DFT results

DFT-PBEsol predicts that the neutral point defect v_Cu (site 2 of 3) in orthorhombic Al8Cu3Pt (No. 21) (36-atom cell) has a density of states N(E) averaged over approximately EF ± 0.4 eV of 0.376 states/eV per atom.
PBE+D3(BJ) gives a 2D slab of monoclinic MoW2S6 (No. 8) (1 layer) an ionization energy of 5.7 eV.
SevenNet-0 (machine-learned potential) gives the point defect S_Se (site 2 of 3) in monoclinic Cd4Se3Te (No. 8) (1 in 12) an energy of substitution of 0.0 eV.
rVV10 gives triclinic In3AlSe4 (No. 1) a highest zone-center phonon frequency of the computed cell of 299.6 1/cm.
In the lab, GaFe3 (Pm-3m) shows a volume of 12.67 Å³/atom (diffraction). DFT-PBEsol gives D03 GaFe3 (No. 225) a volume per atom of 11 Å3/atom.
WC predicts that the neutral point defect v_B in tetragonal AlBN2 (No. 115) (64-atom cell) has a cell spin magnetic moment of 3 μ_B and a highest spin magnetic moment among all atomic sites of 0.517 μ_B.
vdW-DF-cx gives the point defect Ge_N (site 1 of 2) in β-trisilicon tetranitride (No. 176) (1 in 16) (remark: doubtful) a cell spin magnetic moment of 0.500 μ_B and a highest spin magnetic moment among all atomic sites of 0.226 μ_B.
PBE+D3(BJ) predicts that orthorhombic VMo2WS8 (No. 44) has a density of states N(E) averaged over approximately EF ± 0.4 eV of 0.234 states/eV per atom.
HSE06@PBE predicts that orthorhombic GeHf2O6 (No. 21) has a computed bandgap energy of 6.0 eV.
DFT-PBEsol gives the (001) surface of MoSi2-type AlAu2 (I4/mmm) (17.5 Å film) (remark: doubtful) a density of states N(E) averaged over approximately EF ± 0.2 eV of 0.252 states/eV per atom.
AM05 predicts that Hf3CN2 (Immm) has a density of states N(E) averaged over approximately EF ± 0.4 eV of 0.248 states/eV per atom.
optB86b-vdW gives the (001) surface of WMo2Si6 (C222) (19.7 Å film) a computed bandgap energy of 0.0 eV.